Computed values

| Crystal | Symmetry | System | Functional | Remark | Computed electronic band gap [eV] | expt. |
|---|---|---|---|---|---|---|
| cubic TiNH | F-43m, No. 216 | in the unit cell of ZrNH | HSE06 | - | 1.29 | - |
| HfV4Se10 | P-3m1 | - | PBEsol | - | 0.00 | - |
| delafossite PdCoO2 | - | P = 5 GPa | PBEsol+DMFT | - | 0.00 | PdCoO2 (delafossite, R-3m) at ambient pressure: band gap = 0 eV (metallic, no gap) |
| trigonal CsZnBiF6 | P312, No. 149 | biaxial ε∥ = -1%, (10-10) plane | evGW0@PBEsol | - | 7.76 | - |
| AlBP2 | P3m1 | on the lattice of GaBP2 | optB88-vdW | - | 0.67 | - |
| rhombohedral Mg2Zn3SSe4 | R3m, No. 160 | - | optB86b-vdW | - | 1.61 | - |
| Sr2ZrTiO6 | C2/m | -1.6% biaxial strain in the (001) plane | HSE06 | - | 4.20 | - |
| vanadium aluminum carbide MAX phase | - | biaxial ε∥ = -0.5%, (10-10) plane | r2SCAN+D3(BJ)-ATM | - | 0.00 | unstrained V2AlC (MAX phase, P63/mmc): band gap = 0 eV (a metal, no gap) |
| orthorhombic YScN2 | Pmmn, No. 59 | biaxial ε∥ = +0.75%, (001) plane | r2SCANh | - | 1.01 | - |
| trigonal Mg5ZnTe6 | P-31m, No. 162 | -2% strain applied along the [0001] axis | r2SCAN | - | 0.17 | - |
| hexagonal Sn2CGe | P63mc, No. 186 | - | HSE06 | - | 0.00 | - |
| NaAgAl2S4 | I-4 | +2% biaxial strain in the (001) plane | HISS | - | 4.08 | - |
| zinc-blende cadmium sulfide | - | - | mTASK | - | 2.92 | band gap = 2.42 eV (sphalerite, 298 K) |
| orthorhombic TaNbWC3 | Fmm2, No. 42 | - | HSE06 | - | 0.00 | - |
| hexagonal ZrCuSn | P63mc, No. 186 | - | optPBE-vdW | - | 0.00 | - |
| Heusler LiRh2Si | - | - | HSE06 | - | 0.00 | - |
| MgCd2Be2Te5 | I-4m2 | +3.38% shear strain between [001] and [110] | r2SCAN+D3(BJ) | - | 2.08 | - |
| Cs3KI4 | Cmmm | - | HSE06 | - | 4.79 | - |
| B4AlSb3As2 | Imm2 | - | TASK | - | 0.00 | - |
| Y3N2 | P-3m1 | - | r2SCAN | - | 0.00 | - |
| monoclinic ZrTi2O6 | Cm, No. 8 | P = 7.5 GPa | DD-RSH-CAM | - | 6.01 | - |
| scheelite-type barium molybdate | I41/a, No. 88 | +2.4% strain applied along the [100] axis | HSE06 | - | 5.55 | unstrained BaMoO4 (scheelite, I41/a): optical gap = 4.3 eV (powder, solid-state synthesis at 900 C, crystallite size 154 nm, UV-Vis absorption) |
| tetragonal V2Ru3 | I4/mmm, No. 139 | - | HSE06 | - | 0.00 | - |
| Pt5In | P-62m | - | HSE06 | - | 0.00 | - |
| trigonal Hf2Ti2SSe7 | P3m1, No. 156 | - | optB86b-vdW | - | 0.00 | - |
| monoclinic VZr2Se2S4 | C2/m, No. 12 | - | HSE12s | doubtful | 0.29 | - |
| monoclinic BaHBr2 | P2/m, No. 10 | - | DD-r2SCANH | - | 7.23 | - |
| Zr2TaC2N | I4/mmm | - | HISS | - | 0.00 | - |
| GeSi2 | Imma | at 6 GPa | GFN1-xTB (tight binding) | - | 0.23 | - |
| monoclinic Cu2CoIrS4 | Pm, No. 6 | - | GW (G0W0 from r2SCAN) | - | 1.32 | - |
| tetragonal SrAg5Cd | I-4m2, No. 119 | in the unit cell of SrAg5In | HSE06 | - | 0.00 | - |
| α-rubidium telluride | - | - | RS-DDH | - | 3.38 | Rb2Te (phase not stated): band gap = 3.3 eV |